DFT results

At the PBE level, cubic spinel ZnIn2O4 shows an isotropic aggregate V_P of 5.750 km/s, a transverse sound velocity v_t of the polycrystalline aggregate of 3.008 km/s and a θ_D from the mean sound velocity of 423.3 K.
At the PBEsol level, Ru3RhAl4 (space group Im-3m) shows an isotropic aggregate V_P of 6.760 km/s, a transverse sound velocity v_t of the polycrystalline aggregate of 3.756 km/s and a θ_D from the mean sound velocity of 527.6 K.
At the PBEsol level, Na3Ba3BiP2 (space group P-6) shows an isotropic aggregate V_P of 3.576 km/s, a transverse sound velocity v_t of the polycrystalline aggregate of 2.089 km/s and a θ_D from the mean sound velocity of 221.3 K.
According to PET-OMat-S (machine-learned potential), LuNiZnIn (space group F-43m) has an isotropic aggregate V_P of 3.714 km/s, a transverse sound velocity v_t of the polycrystalline aggregate of 1.851 km/s and a θ_D from the mean sound velocity of 237.6 K.
In experiments on PbSe (Fm-3m), the longitudinal speed of sound is 3220 m/s (NaCl type), the transverse speed of sound is 1750 m/s (300 K, ultrasonic pulse-echo) and the Debye temperature is 153 K (rock salt, ceramic, calorimetric, low-temperature heat capacity). At the PET-OMat-S (machine-learned potential) level, rock-salt PbSe shows an isotropic aggregate V_P of 3.024 km/s, a transverse sound velocity v_t of the polycrystalline aggregate of 1.682 km/s and a θ_D from the mean sound velocity of 179.4 K.
When CdSe (P63mc) is measured, the longitudinal speed of sound is 3.86 km/s (300 K), the transverse speed of sound is 1.59 km/s and the Debye temperature is 181 K. At the PET-OMAD-S+D3(BJ) (machine-learned potential) level, zinc-blende CdSe (space group F-43m) shows an isotropic aggregate V_P of 3.574 km/s, a transverse sound velocity v_t of the polycrystalline aggregate of 1.528 km/s and a θ_D from the mean sound velocity of 170.8 K.
According to PBEsol, Al5PAs4 (space group Imm2) has an isotropic aggregate V_P of 6.121 km/s, a transverse sound velocity v_t of the polycrystalline aggregate of 3.429 km/s and a θ_D from the mean sound velocity of 402.8 K.
At the r2SCAN level, SiGe5N8 (space group I-4) shows an isotropic aggregate V_P of 8.335 km/s, a transverse sound velocity v_t of the polycrystalline aggregate of 4.681 km/s and a θ_D from the mean sound velocity of 698.1 K.
According to PBEsol, AlIn3S6 (space group R3) has an isotropic aggregate V_P of 5.250 km/s, a transverse sound velocity v_t of the polycrystalline aggregate of 2.591 km/s and a θ_D from the mean sound velocity of 315.8 K.
Experiment gives GaAs (F-43m) a longitudinal speed of sound of 5150 m/s, a transverse speed of sound of 3.35 km/s (single crystal, 300 K, piezoelectrically active shear mode) and a Debye temperature of 347 K (calorimetric, heat capacity from 1 to 30 K). According to PBEsol, zinc-blende GaAs has an isotropic aggregate V_P of 4.892 km/s, a transverse sound velocity v_t of the polycrystalline aggregate of 2.855 km/s and a θ_D from the mean sound velocity of 333.2 K.
In experiments on CdTe (F-43m), the longitudinal speed of sound is 3.08 km/s, the transverse speed of sound is 1.7 km/s (zincblende, 300 K) and the Debye temperature is 162.7 K (single crystal, from elastic constants). At the PET-MAD-S 1.6 (machine-learned potential) level, zinc-blende CdTe shows an isotropic aggregate V_P of 2.946 km/s, a transverse sound velocity v_t of the polycrystalline aggregate of 1.272 km/s and a θ_D from the mean sound velocity of 130.5 K.
Measurements on YPtSb (F-43m) find a longitudinal speed of sound of 4.409 km/s (polycrystal, 92.4% dense, ultrasonic pulse echo), a transverse speed of sound of 2.512 km/s (polycrystal, 92.4% dense, ultrasonic pulse echo) and a Debye temperature of 283 K (polycrystal, 92.4% dense, from elastic constants, from ultrasonic pulse-echo speeds of sound). At the SevenNet-l3i5 (machine-learned potential) level, half-Heusler YPtSb shows an isotropic aggregate V_P of 4.019 km/s, a transverse sound velocity v_t of the polycrystalline aggregate of 2.012 km/s and a θ_D from the mean sound velocity of 232.2 K.
Experimentally, AgBr (Fm-3m) has a longitudinal speed of sound of 2.9 km/s and a Debye temperature of 144 K. According to GFN1-xTB (tight binding), AgBr (space group F-43m) has an isotropic aggregate V_P of 3.022 km/s, a transverse sound velocity v_t of the polycrystalline aggregate of 1.066 km/s and a θ_D from the mean sound velocity of 114.0 K.
As measured, Si (Fd-3m) has a longitudinal speed of sound of 9 km/s (293 K), a transverse speed of sound of 5.84 km/s (approximate, anisotropic) and a Debye temperature of 658 K (diamond). At the PET-OMat-S (machine-learned potential) level, diamond cubic Si (space group Fd-3m) shows an isotropic aggregate V_P of 8.528 km/s, a transverse sound velocity v_t of the polycrystalline aggregate of 5.119 km/s and a θ_D from the mean sound velocity of 616.7 K.
According to PBEsol, Ga4Sb3As (space group P-43m) has an isotropic aggregate V_P of 4.220 km/s, a transverse sound velocity v_t of the polycrystalline aggregate of 2.430 km/s and a θ_D from the mean sound velocity of 267.8 K.
At the r2SCAN level, L12 AgAu3 shows an isotropic aggregate V_P of 3.224 km/s, a transverse sound velocity v_t of the polycrystalline aggregate of 1.200 km/s and a θ_D from the mean sound velocity of 156.5 K.